Calculated properties

Q: What does DFT-PBEsol give for cubic perovskite potassium tantalum oxide (-2% strain applied along the [111] axis) (remark: without LO-TO splitting)?
A: The maximum zone-center phonon frequency (no LO-TO splitting) is 547 cm^-1.
In experiments on unstrained KTaO3 (Pm-3m), the highest zone-centre phonon is 546 cm⁻¹ (single crystal, 300 K, hyper-Raman scattering).

Task: estimate the r²SCAN+D3(BJ) result for Pt3TeS3Se2 in Cm, no. 8 (remark: without LO-TO splitting).
Answer: maximum zone-center phonon frequency (no LO-TO splitting) 310 cm^-1

Q: What does rVV10 give for V3S5Se in P3m1 (remark: without LO-TO splitting)?
A: The maximum zone-center phonon frequency (no LO-TO splitting) is 401 cm^-1.

Task: estimate the DFT-PBEsol result for thallium bismuth disulfide in R3m, no. 160 (same cell size and shape as TlBiSe2) (remark: without LO-TO splitting).
Answer: maximum zone-center phonon frequency (no LO-TO splitting) 224 cm^-1

Q: What does DFT (r2SCAN) give for RhIn2 in Cmc21, no. 36 (-3% strain applied along the [001] axis) (remark: without LO-TO splitting)?
A: The maximum zone-center phonon frequency (no LO-TO splitting) is 228 cm^-1.

Task: estimate the PET-OMat-S+D3(BJ) (machine-learned potential) result for GaPSiTe in P3m1, no. 156 (remark: without LO-TO splitting).
Answer: maximum zone-center phonon frequency (no LO-TO splitting) 437 cm^-1

Q: What does DFT (r2SCAN) give for WMoPt4 in P4/mmm (remark: without LO-TO splitting)?
A: The maximum zone-center phonon frequency (no LO-TO splitting) is 232 cm^-1.

Task: estimate the DFT-PBEsol result for TaPdGeSi in Pmn21, no. 31 (remark: without LO-TO splitting).
Answer: maximum zone-center phonon frequency (no LO-TO splitting) 392 cm^-1

Task: estimate the hybrid DFT (HSE06) result for manganese aluminium boride MAB phase (+3% equibiaxial strain in (001)) (remark: doubtful: it relaxed to a cell whose proportions differ from the given one's by over 8%; without LO-TO splitting).
Answer: maximum zone-center phonon frequency (no LO-TO splitting) 888 cm^-1

Task: estimate the DFT (r2SCAN) result for PdNiSn4 in P4/mmm, no. 123 (under 6 GPa) (remark: without LO-TO splitting).
Answer: maximum zone-center phonon frequency (no LO-TO splitting) 197 cm^-1

Task: estimate the DFT-PBEsol result for CsAcSe2 in P63/mmc (+0.8% biaxial strain in the (11-20) plane) (remark: without LO-TO splitting).
Answer: maximum zone-center phonon frequency (no LO-TO splitting) 163 cm^-1

Task: estimate the DFT-PBEsol result for Sn3Si5GeC3 in Cm, no. 8 (+1.5% equibiaxial strain in (001)) (remark: without LO-TO splitting).
Answer: maximum zone-center phonon frequency (no LO-TO splitting) 705 cm^-1